- NiPtBi2 (P-3m1), (11-20) surface, 8.5 Å film: HSE DOS near E<sub>F</sub> (about ±0.2 eV) 0.331 states/eV per atom
- auricupride (AuCu<sub>3</sub>), Ag atom occupying an Au lattice site, 1 in 8: r²SCAN cell parameter a 3.736 Å, mean dopant–neighbour distance over the 12 closest atoms 2.640 Å, relative variation of the volume per atom -0.088 %
- CsHSe (P2<sub>1</sub>/m, No. 11), (110) surface, 10.8 Å film: DFT-LDA electron affinity (EA) 2.02 eV
- CaLa6Te8 (I4/mmm), neutral Ca-on-La antisite, 30-atom cell: r²SCAN average outward breathing displacement of the defect's nearest neighbours -0.039 Å, largest atomic shift in the host crystal 0.051 Å
- CdCo<sub>2</sub>F<sub>6</sub> (P-31m, No. 162), (10-10) surface, 17.9 Å film: GGA-PBEsol (remark: doubtful: the cells may be in different spin or electronic states, so their differences needn't come from the stated change) electron affinity (EA) 4.66 eV
- Nb<sub>6</sub>O (C2/m, No. 12), neutral Nb vacancy (site 1 of 2), 28-atom cell, Nb-rich: HSE (remark: doubtful: it includes the strain energy of another functional's geometry) ΔE<sub>f</sub> 3.76 eV
- Mg2Hg4S2Te3Se (P1): r²SCAN θ<sub>D</sub> from the mean sound velocity 163.7 K
- CrAl2 (I41/amd), (001) surface, 5.8 Å film: r²SCAN work function 4.51 eV
- IrBiP (P2<sub>1</sub>/c, No. 14): HSE (remark: doubtful: it includes the strain energy of another functional's geometry) enthalpy of formation -0.51 eV per atom
- Cd<sub>2</sub>SnS<sub>2</sub>Se (P3m1, No. 156), (11-20) surface, 7.9 Å film: r2SCAN+D3(BJ) surface energy γ 0.56 J m-2
- tetragonal MnN: r²SCAN DOS near E<sub>F</sub> (about ±0.4 eV) 0.305 states/eV per atom, largest atomic spin magnetic moment 3.471 μ_B; vs expt.: MnN (theta-MnN, tetragonally distorted NaCl type, I4/mmm): ordered moment 3.3 μB (for Mn, 300 K, neutron powder diffraction)
- Tl<sub>4</sub>ZrS<sub>4</sub> (C2/m, No. 12), Ca atom occupying a Tl lattice site (4-fold site), 1 in 12: r2SCAN+rVV10 (remark: doubtful) net spin magnetization integrated over the cell 0.365 μ_B, largest atomic spin magnetic moment 0.073 μ_B
- ScCoIn<sub>5</sub> (P4/mmm, No. 123), neutral In vacancy (11-fold site), 28-atom cell: r²SCAN average outward breathing displacement of the defect's nearest neighbours -0.141 Å, largest atomic shift in the host crystal 1.391 Å
- MgAl2O4 spinel (Fd-3m), Ti substituting for Al, 1 in 16: r²SCAN net spin magnetization integrated over the cell 1 μ_B, largest atomic spin magnetic moment 0.763 μ_B
- RuPtNiAl<sub>3</sub> (P4mm, No. 99): GGA-PBEsol DOS near E<sub>F</sub> (about ±0.4 eV) 0.318 states/eV per atom
- FeCoNi (P4/mmm): MACE-MPA-0 (machine-learned potential) lowest zone-center optical phonon frequency (negative if imaginary) 100.2 cm⁻¹
- zincblende HgSe (F-43m, No. 216), Co atom occupying a Hg lattice site, 12.5% Co: r2SCAN+rVV10 net spin magnetization integrated over the cell 2.969 μ_B, largest atomic spin magnetic moment 2.439 μ_B
- Ca<sub>2</sub>Rh<sub>4</sub>Sn<sub>3</sub>Sb (P-4m2, No. 115), neutral Sn vacancy (4-fold site), 30-atom cell, from the pure elements: GGA-PBEsol ΔE<sub>f</sub> 1.83 eV
- Rh<sub>2</sub>NiAl<sub>3</sub> (P4/mmm, No. 123), neutral Al vacancy (14-fold site), 24-atom cell: r²SCAN average outward breathing displacement of the defect's nearest neighbours -0.013 Å, largest atomic shift in the host crystal 0.068 Å
- PdNi<sub>4</sub>Cu<sub>4</sub> (I4/mmm, No. 139), (001) surface, 3.5 Å film: HSEsol (remark: doubtful: it includes the strain energy of another functional's geometry) surface energy γ 1.60 J m-2
- TiMnSb (Pnma, No. 62), (001) surface, 11.7 Å film: r2SCAN+rVV10 (remark: doubtful: the run may have ended in a false, metastable or unconverged electronic or spin state) magnetization M 1.32 μB/atom
- SrPd<sub>2</sub>As<sub>4</sub> (I4/mmm, No. 139): GGA-PBEsol DOS near E<sub>F</sub> (about ±0.4 eV) 0.365 states/eV per atom, G<sub>H</sub> 10.82 GPa, modulus of elasticity (Hill average) 31.07 GPa, C11 125.5 GPa, C12 54.34 GPa, C13 61.27 GPa
- V<sub>7</sub>Cr (I4/mmm, No. 139), (100) surface, 10.4 Å film: HSE DOS near E<sub>F</sub> (about ±0.2 eV) 1.036 states/eV per atom
- Cu8In (I4/mmm), (100) surface, 7.8 Å film: r2SCAN+D3(BJ) (remark: doubtful) DOS near E<sub>F</sub> (about ±0.2 eV) 0.261 states/eV per atom
- Rh<sub>2</sub>AgZn<sub>3</sub> (Cmmm, No. 65), (010) surface, 6.3 Å film: rev-vdW-DF2 (remark: doubtful: it includes the strain energy of another functional's geometry) surface energy γ 1.74 J m-2
- In<sub>4</sub>Te<sub>2</sub>SeS (R3m, No. 160), Sb atom occupying a Te lattice site (site 1 of 2), 1 in 8: HSE06+D3(BJ) (remark: doubtful: the cell isn't fully relaxed) theoretical largest E<sub>g</sub> near the Fermi energy 0.809 eV, theoretical occupied-unoccupied gap 0.000 eV
- tetragonal AgGaS<sub>2</sub>, Nb atom occupying a Ga lattice site, 1 in 8: HSE theoretical occupied-unoccupied gap 0.923 eV, net spin magnetization integrated over the cell 2 μ_B, largest atomic spin magnetic moment 1.254 μ_B
- Ba<sub>2</sub>TaS<sub>2</sub>Se<sub>2</sub> (I4/mmm, No. 139): r2SCAN+rVV10 DOS near E<sub>F</sub> (about ±0.4 eV) 0.365 states/eV per atom
- SrCaCuGe<sub>2</sub>Si (Fmmm, No. 69), Na atom occupying a Ca lattice site, 1 in 4: GGA-PBEsol DOS near E<sub>F</sub> (about ±0.4 eV) 0.279 states/eV per atom
- InGa<sub>3</sub>As<sub>4</sub> (Pmm2, No. 25): r²SCAN cell parameter a 4.080 Å, lattice parameter b 8.180 Å, lattice parameter c 5.774 Å
- SnBiTe<sub>3</sub> (P-31m, No. 162): vdW-DF-C09 volume 35.2 A^3/atom
- Ga<sub>2</sub>Ti<sub>2</sub>O<sub>7</sub> (P2<sub>1</sub>/c, No. 14), (010) surface, 9.8 Å film: HSEsol theoretical electronic band gap 4.33 eV